Simulation summary

| crystal | symmetry | case | theory | result | experiment |
|---|---|---|---|---|---|
| Ag2MnGeS4 | I-4 | P substituting for S, 1 in 16 | r²SCAN | lattice parameter a 5.722 angstrom; c 10.74 angstrom; mean distance between the dopant and its 4 nearest neighbours 2.369 angstrom; lattice volume change on a per-atom basis -0.353 % | - |
| strontium stannate | Imma | - | HSE | lattice parameter a 5.712 angstrom; b-axis lattice constant 8.039 angstrom; c 5.748 angstrom | - |
| anti-bixbyite magnesium nitride | - | platinum-on-magnesium substitution (PtMg), on 1 of 24 sublattice sites | HSE | lattice parameter a 9.934 angstrom; lattice volume change on a per-atom basis 0.412 % | - |
| CsCdZn3As3 | Pmm2 | mercury-on-zinc substitution (HgZn) (site 2 of 3), on 1 of 12 sublattice sites | r²SCAN | lattice parameter a 4.257 angstrom; b-axis lattice constant 4.330 angstrom; c 10.85 angstrom; mean distance between the dopant and its 4 nearest neighbours 2.794 angstrom; lattice volume change on a per-atom basis 1.680 % | - |
| ordered ZnS0.25Te0.75 | I-42m | - | HSE | lattice parameter a 5.963 angstrom; c 11.89 angstrom; mass density 5.311 g/cm^3; average nearest-neighbor distance 2.486 angstrom; minimum interatomic distance 2.387 angstrom | - |
| Ti2Ni | Fd-3m | Mg substituting for Ti (14-fold site), 1 in 16 | r²SCAN | lattice parameter a 11.25 angstrom; mean distance between the dopant and its 14 nearest neighbours 2.901 angstrom; lattice volume change on a per-atom basis 0.209 % | - |
| KHgC2N2I | Cmcm | - | r²SCAN | lattice parameter a 4.443 angstrom; b-axis lattice constant 16.21 angstrom; c 9.688 angstrom | - |
| Ge4SSe2Te | Pm | Ga substituting for Ge (next to 2 Se and 1 Te), 6.25% Ga | rev-vdW-DF2 | lattice parameter a 4.416 angstrom; b-axis lattice constant 3.899 angstrom; c 11.21 angstrom; mean distance between the dopant and its 3 nearest neighbours 2.844 angstrom; lattice volume change on a per-atom basis -0.549 % | - |
| HfMn3Pt12 | P4/mmm | - | r²SCAN | lattice parameter a 3.940 angstrom; c 15.71 angstrom | - |
| Cd3SSe2 | P3m1 | - | r²SCAN | lattice parameter a 4.278 angstrom; c 20.98 angstrom | - |
| Na4BeAlSi4O12Cl | I-4 | - | r²SCAN | lattice parameter a 8.622 angstrom; c 8.870 angstrom | a = 8.626, c = 8.856 Å (306 K, diffraction) |
| Fe4PtPd2Ni3 | P4mm | - | r²SCAN | lattice parameter a 2.648 angstrom; c 18.00 angstrom; mass density 10.62 g/cm^3; average nearest-neighbor distance 2.542 angstrom; minimum interatomic distance 2.474 angstrom | - |